Calculated properties

At the hybrid DFT (HSE06) level, AgInSn₂ [P4/mmm, no. 123] (under +6.75% shear between [100] and [001]) (remark: without LO-TO splitting) shows a maximum zone-center phonon frequency (no LO-TO splitting) of 109 cm⁻¹.
According to BEEF-vdW, ScCo₃B [Pm3̄m, no. 221] (remark: without LO-TO splitting) has a maximum zone-center phonon frequency (no LO-TO splitting) of 670 cm⁻¹.
When Mg0.5Zn0.5O (alloy, P63mc) is measured, the band gap is 4.5 eV (film). At the DFT (PBEsol) level, ordered Mg₀.₅Zn₀.₅O [I4₁/amd, no. 141] shows a calculated E_g (direct) of 3.085 eV.
At the TM level, Mo4GeSn3 [P-43m] shows an electronic density of states near the Fermi level (within about 0.2 eV) of 0.641 states/eV per atom, a spin polarisation of the electronic states near the Fermi level of 23.77 % and a maximum local spin moment of 1.866 μB.
According to DFT (r2SCAN), ordered AlSb₀.₆₂₅As₀.₃₇₅ [R3, no. 146] has a volumetric mass density of 4.402 g/cc, a mean distance to the closest neighbouring atom of 2.539 angstrom, an a-axis length of 10.39 angstrom, a unit-cell parameter c of 12.71 angstrom, a mean bond length at the As site for 4-fold coordination of 2.546 angstrom and a mean bond length at the Sb site for 4-fold coordination of 2.676 angstrom.
At the PET-OMAD-S (machine-learned potential) level, RbCaSbI₆ [P312, no. 149] (under biaxial strain of +1.5% in the (0001) plane, other dimensions fixed) shows a lowest zone-center optical phonon frequency (negative if imaginary) of 14.84 cm⁻¹.
According to hybrid DFT (HSE06), In3GaP3As [Pm] has a V/N of 24.9 Å3/atom.
According to DFT (r2SCAN), Ta₂MoLi [P4/mmm, no. 123] has an ab-plane electron-phonon resistivity at 300 K of 23.64 uOhm cm, a c-axis ρ_e-ph at 300 K of 29.33 uOhm cm, a λ of 0.741 and a mean free path of electrons at 300 K of 4.296 nm.
At the DFT (r2SCAN) level, Ru₃RhSn₈ [P422, no. 89] ((100) in-plane biaxial strain of +2%) shows an electronic density of states near the Fermi level (within about 0.4 eV) of 0.533 states/eV per atom, a strain energy of 11.22 meV per atom and an avg. in-plane stress (+ = tension) of 4.365 GPa.
According to hybrid DFT (HSE06), VNb₂W₃ [P4/mmm, no. 123] has a V/N of 15.9 Å3/atom.
According to hybrid DFT (HSE06), SrLaBiS [R3m, no. 160] has a formation energy of -1.69 eV atom⁻¹.
At the PET-MAD-S 1.6+D3(BJ) (machine-learned potential) level, LaAgO₂ [P6₃/mmc, no. 194] shows a V/N of 19.1 Å3/atom.
At the DFT (r2SCAN) level, Mg₂BiAsO₆ [Cmcm, no. 63] shows a V/N of 13.1 Å3/atom.
At the MACE-MPA-0+D3(BJ) (machine-learned potential) level, BaPbHfZrO₆ [Cm, no. 8] shows a formation energy of -3.13 eV atom⁻¹.
According to hybrid DFT (HSE06), Nb2TaMo [Fm-3m] has an electronic density of states near the Fermi level (within about 0.2 eV) of 0.918 states/eV per atom and a mean Fermi velocity ⟨v_F⟩ of 6.868 10⁵ m/s.
At the DFT (r2SCAN) level, BeZnSi₂Sb₄ [I4̄, no. 82] shows a directionally averaged hole effective mass (harmonic mean) of 0.154 m_e, a G_VRH of 39.62 GPa, a Hill-averaged Young's modulus of 97.31 GPa, an elastic constant C11 of 97.50 GPa, an elastic constant C12 of 40.53 GPa and an elastic constant C13 of 40.60 GPa.